Calculated properties

BN (P-6m2, no. 187)
functional: r2SCAN+rVV10
average volume per atom: 8.7 A^3/atom
measured: BN (F-43m): volume 5.91 Å³/atom (diffraction)

Ti2VC3 (Immm)
functional: DFT-PBEsol
average volume per atom: 9.5 A^3/atom

NaBiCl4 (C2/m, no. 12)
functional: DFT (LDA)
average volume per atom: 25.7 A^3/atom

In2GaSb3 (Imm2)
functional: PET-OMat-S (machine-learned potential)
average volume per atom: 34.3 A^3/atom

ZnGeO3 (Ibam)
functional: MACE-MPA-0 (machine-learned potential)
average volume per atom: 14.6 A^3/atom

YBiI6 (R3, no. 146)
functional: PBE+D3(BJ)
average volume per atom: 41.8 A^3/atom

GaAlIn3Sb5 (Cm, no. 8)
functional: DFT-PBEsol
average volume per atom: 32.2 A^3/atom

AlCl3 (C2/m)
functional: PET-OMat-S+D3(BJ) (machine-learned potential)
average volume per atom: 22.3 A^3/atom
measured: volume 22.09 Å³/atom (diffraction)